Calculated properties

| formula | space group | case | observed | theory | remark | average volume per atom [Å3/atom] |
|---|---|---|---|---|---|---|
| CaIrO3-type Ga2O3 | Cmcm | - | Ga2O3 (C2/m): volume = 10.44 Å³/atom (273 K, diffraction) | GFN1-xTB (tight binding) | - | 10 |
| Sn3Pb3S2Te4 | Pm | +1% uniaxial deformation along [100] | - | PET-OMat-S (machine-learned potential) | - | 32 |
| BaPdAgGa | R3m | - | - | DFT-r2SCAN | - | 25 |
| SbAl4PAs4 | R3m | - | - | DFT-PBEsol | - | 24 |
| W2Mo2CrC5 | Amm2 | -1.5% (001) biaxial strain | - | DFT-r2SCAN | - | 10 |
| Ba4N2HCl | R-3m | - | - | DFT-r2SCAN | - | 26 |
| Pb6S2SeTe3 | C2/m | +0.75% biaxial strain in the (001) plane | - | DFT-PBEsol | - | 30 |
| TiPdNiGa | F-43m | - | - | MACE-MPA-0 (machine-learned potential) | - | 14 |
| BaIrGeO6 | P312 | - | - | DFT-r2SCAN | - | 15 |
| NbCoCu4 | F-43m | - | - | r2SCAN+rVV10 | doubtful: a missing or small moment may come from starting with too little spin, or none | 12 |
| Ti4CoCu8Al3 | P4/mmm | +0.8% (001) biaxial strain | - | EAM (force field) | doubtful: it relaxed to a cell whose proportions differ from the given one's by over 8% | 14 |
| Al2Cu3 | R-3m | - | - | r2SCAN+rVV10 | - | 13 |
| MgZn4S4Te | I-4m2 | - | - | DFT-PBEsol | - | 22 |
| Sn2ReS3Se3 | Cm | - | - | rVV10 | - | 23 |
| Cs2UO4 (cesium monouranate) | Cmmm | +3% uniaxial deformation along [100] | - | DFT-PBEsol | - | 26 |
| Ca4SbBr5 | C2/m | - | - | DFT-PBEsol | - | 32 |
| Ti5In2 | C2/m | - | - | PET-OMat-S (machine-learned potential) | - | 18 |
| NbMoWSSe5 | Cm | - | - | r2SCAN+D3(BJ) | - | 20 |
| NbAu3Zn2 | P4/mmm | - | - | DFT-PBEsol | - | 16 |
| Nb5CuAl4 | P4/mmm | +0.8% biaxial strain in the (110) plane | - | DFT-PBEsol | - | 16 |
| NiSi2P3 | Cc | - | - | DFT-r2SCAN | - | 17 |
| PdAgCuS4 | Imma | - | - | DFT-r2SCAN | - | 19 |
| Na2SeO4 (sodium selenate) | Cmcm | +0.75% uniaxial deformation along [010] | unstrained Na2SeO4 (Fddd): volume = 13.94 Å³/atom (diffraction) | PET-OMat-S (machine-learned potential) | - | 15 |
| CO2 (carbon dioxide) | Pa-3 | -1.5% uniaxial deformation along [110] | unstrained CO2 (Pa-3): volume = 14.82 Å³/atom (150 K, diffraction) | r2SCAN+D3(BJ) | - | 13 |
| RbY2TlSe4 | P-6m2 | - | - | PET-OMAD-S (machine-learned potential) | - | 29 |
| Mo4GaTe4Se4 | F-43m | +1.5% (001) biaxial strain | unstrained Mo4GaTe4Se4 (F-43m): volume = 23.03 Å³/atom (diffraction) | PET-OMat-S (machine-learned potential) | - | 24 |
| Hf2TiIrO8 | C2/m | -4.5% (001) biaxial strain | - | DFT-r2SCAN | - | 11 |
| Pd5AuBi | P4/mmm | - | - | PET-MAD-S 1.6 (machine-learned potential) | - | 18 |
| C18H16S2 | P2_1/c | - | volume = 10.58 Å³/atom (300 K, diffraction) | SevenNet-l3i5+D3(BJ) (machine-learned potential) | - | 10 |
| NiSeO3 (nickel selenite) | Pnma | - | - | DFT-PBEsol | not the ground state | 11 |
| Mo2VTe4 | P-1 | - | - | DFT-PBEsol | - | 21 |
| C8H7BrO2 | P-1 | at 2 gigapascals | C8H7BrO2 (P-1) at ambient pressure: volume = 10.70 Å³/atom (173 K, diffraction) | r2SCAN+D4 | - | 9 |